Calculated properties

Within LDA, MnFeNi4GaSi (P4/mmm) (1 + 1 superlattice) is found to have a calculated E<sub>gap</sub> of 0.00 eV.

A two-dimensional (2D) nanosheet of ordered Ga<sub>0.5</sub>Al<sub>0.5</sub>Se<sub>0.5</sub>S<sub>0.5</sub> (two layers, turned 180°, Se over Se) was studied in r2SCAN+D3(BJ), where its calculated E<sub>gap</sub> equals 1.77 eV.

CsAuHgTe<sub>2</sub> (#67) was studied in HSE06, where its calculated E<sub>gap</sub> equals 1.50 eV.

ordered Mo<sub>0.5</sub>W<sub>0.5</sub>Co<sub>4</sub>Pt (#115) (1 + 1 superlattice) was studied in PBEsol+DMFT, where its calculated E<sub>gap</sub> equals 0.00 eV.

BaAt<sub>2</sub> (#164) was studied in HSE06+D3, where its calculated E<sub>gap</sub> equals 3.91 eV.

CaBiSbO<sub>4</sub> (#8) (1 + 1 superlattice) was studied in HSE06, where its calculated E<sub>gap</sub> equals 2.94 eV.

Within DD-r2SCANH, ordered LiTa<sub>0.5</sub>Nb<sub>0.5</sub>FeSn (#115) (1 + 1 superlattice) is found to have a calculated E<sub>gap</sub> of 1.05 eV.

CaYS2 (P4/mmm) was studied in rMS-RPBEl, where its calculated E<sub>gap</sub> equals 0.00 eV.

RuPtCoNi<sub>2</sub>Al<sub>3</sub> (#160) (1 + 1 superlattice) was studied in HSE06, where its calculated E<sub>gap</sub> equals 0.00 eV.

In<sub>2</sub>Te (#12) was studied in PBEsol, where its calculated E<sub>gap</sub> equals 0.00 eV.

NaCuMnTe2 (P3m1) was studied in HSE06, where its calculated E<sub>gap</sub> equals 1.69 eV.

Within HISS, WPt<sub>2</sub>Co (#40) is found to have a calculated E<sub>gap</sub> of 0.00 eV.

Y<sub>2</sub>Cr<sub>2</sub>In (#65) was studied in LDA, where its calculated E<sub>gap</sub> equals 0.00 eV.

Within HSE06, ordered Mg<sub>0.5</sub>Cd<sub>0.5</sub>CoNiIn (#115) (1 + 1 superlattice) is found to have a calculated E<sub>gap</sub> of 0.00 eV.

Within HSE06, Ta<sub>4</sub>ReWCr<sub>2</sub> (#25) is found to have a calculated E<sub>gap</sub> of 0.00 eV.

A two-dimensional (2D) nanosheet of SnHgSe<sub>2</sub> (two layers, parallel, Se over a hollow) was studied in HSE06+D3(BJ), where its calculated E<sub>gap</sub> equals 0.20 eV.

ordered MnAl<sub>0.5</sub>In<sub>0.5</sub> (#123) was studied in rVV10, where its calculated E<sub>gap</sub> equals 0.00 eV.

Within HSE12, ZrTiMo2Mg2C2 (P3m1) (1 + 1 superlattice) is found to have a calculated E<sub>gap</sub> of 0.00 eV.

Within vdW-DF3-opt1, AgAlGaS<sub>3</sub>Br (#6) (2 + 2 superlattice) is found to have a calculated E<sub>gap</sub> of 1.39 eV.

Within DSH, Al2S2Te (I41md) is found to have a calculated E<sub>gap</sub> of 3.99 eV.

Within PBEsol, LaRh<sub>2</sub>Si<sub>2</sub>O (#139) is found to have a calculated E<sub>gap</sub> of 0.00 eV.

TaAu<sub>4</sub>Ag (#123) was studied in PBEsol, where its calculated E<sub>gap</sub> equals 0.00 eV.

Within HSE06, ZnCd5S2Te4 (P3m1) is found to have a calculated E<sub>gap</sub> of 1.06 eV.

Within GW (G₀W₀@HSE06), ZnInAsSe (R3m) is found to have a calculated E<sub>gap</sub> of 1.26 eV.

Within LDA, RhAuCd<sub>2</sub>In<sub>2</sub> (#99) (1 + 1 superlattice) is found to have a calculated E<sub>gap</sub> of 0.00 eV.

Within HSE06, TiTaV2Ge2 (P4mm) is found to have a calculated E<sub>gap</sub> of 0.00 eV.

Ca2Pd2Ga (Fdd2) was studied in GAM, where its calculated E<sub>gap</sub> equals 0.00 eV.

Ta<sub>4</sub>FeCo (#97) was studied in LDA (VWN), where its calculated E<sub>gap</sub> equals 0.00 eV.

rutile-type RuO<sub>2</sub> was studied in vdW-DF-cx, where its calculated E<sub>gap</sub> equals 0.00 eV. In the lab, it shows a band gap of 0 eV (a metal, no gap).

Within HSE06, ScZrP2 (R-3m) is found to have a calculated E<sub>gap</sub> of 0.00 eV.

Within OFR2, ZnAs<sub>2</sub> (#98) is found to have a calculated E<sub>gap</sub> of 0.51 eV. Experiment gives ZnAs2 (P21/c) a band gap of 0.92 eV.

Within PBEsol, In2SeS (P2/m) (1 + 1 superlattice) (remark: doubtful: it relaxed to a cell whose proportions differ from the given one's by over 8%) is found to have a calculated E<sub>gap</sub> of 0.48 eV.